Calculated properties

compound; space group; case; measured; theory; remark; average volume per atom [Å^3/atom]
monoclinic As2 Ga6 P1 Sb3; Pm; -; -; PBEsol; -; 25.1
Ti4AlN3; P63/mmc; +1.2% uniaxial strain along [11-20]; unstrained Ti4AlN3 (P63/mmc): volume = 11.33 Å³/atom (diffraction); GFN1-xTB (tight binding); -; 10.3
trigonal As1 Ga1 In1 N1; P3m1; -; -; PBE+D3(BJ); -; 19.3
orthorhombic Ag1 Li1 P2 Y1; Pmmm; -; -; PET-MAD-S 1.6 (machine-learned potential); doubtful: it relaxed to a cell whose proportions differ from the given one's by over 8%; 17.6
tetragonal As1 Si1 Ta1; P4/nmm; -; volume = 16.03 Å³/atom (diffraction); PBE; -; 16.4
orthorhombic Co3 Pt1 Si8; Cmmm; -; -; PBEsol; -; 13.2
Hf3V2Se8Te2; P3m1; -0.75% uniaxial strain along [1-100]; -; PBE+D3(BJ); -; 22.7
monoclinic Mo3 S5 Se3 W1; Pm; +2% [010] uniaxial strain; -; GFN1-xTB (tight binding); doubtful: it relaxed to a cell whose proportions differ from the given one's by over 8%; 18.6